Calculated properties

A neutral Ga interstitial in Ga₂AlN₃ (space group P3m1) (periodic cell with 36 atoms) was studied in HSE06@PBE, where its computed largest energy gap near the Fermi level equals 1.139 eV, its computed ε(lowest unoccupied) − ε(highest occupied) equals 0.890 eV, its total spin magnetic moment of the cell equals 1 μ_B and its highest spin moment of any atom equals 0.170 μ_B. When Ga2AlN3 (alloy, P63mc) is measured, the band gap is 4.09 eV (film, photoluminescence peak).
ordered Ge₁.₅Si₁.₅N₄ (space group Imm2) was studied in rSCAN, where its computed largest energy gap near the Fermi level equals 2.668 eV and its computed ε(lowest unoccupied) − ε(highest occupied) equals 2.668 eV.
Within DFT (r2SCAN), a neutral vacant N site (site 5 of 5) in YSc₃AlN₅ (space group R3m) (periodic cell with 30 atoms) is found to have a computed largest energy gap near the Fermi level of 0.842 eV and a computed ε(lowest unoccupied) − ε(highest occupied) of 0.000 eV.
Within r2SCAN+rVV10, a neutral Se antisite on the W site (next to 3 S and 3 Se) in ordered WS₀.₅Se₁.₅ (space group P3m1) (periodic cell with 24 atoms) is found to have a computed largest energy gap near the Fermi level of 0.514 eV and a computed ε(lowest unoccupied) − ε(highest occupied) of 0.119 eV.